Computed values

Formula & Symmetry & System & experimental value & Method & Remark & Result \\
\hline
tetragonal Al2Ni8P & I4/mmm & (114) face, without spin polarization & - & DFT-r2SCAN & - & E_vac − EF 4.9 eV \\
KFeGe2SiO8 & P-1 & - & - & r2SCAN+U & - & bulk modulus 49 GPa \\
monoclinic strontium sulfate (SrSO4) & P2_1/c & - & SrSO4 (Pnma): highest zone-centre phonon 1190 cm⁻¹ (295 K, Raman spectroscopy) & DFT-HSE06 & without LO-TO splitting & top zone-centre optical mode 1260 cm⁻¹ \\
tetragonal Au2W2Ta3 & I4/mmm & - & - & DFT-r2SCAN & - & ΔHf -0.1 eV atom⁻¹ \\
orthorhombic PZT 40/60 (Pb5Zr2Ti3O15) & Pmm2 & - & - & DFT-HSE06 & - & net magnetization 0.0 μ_B/atom \\
triclinic Ru2Cr2La3SrO12 & P1 & (111) face & - & DFT-r2SCAN & - & surface energy per unit area 1.4 J m⁻² \\
rhombohedral Zn4Li13N7 & R3m & - & - & DFT-HSE06 & - & theoretical Eg^dir 2.09 eV \\
cubic AlLu3N & Pm-3m & - & - & DFT-r2SCAN & - & ΔHf -1.1 eV atom⁻¹ \\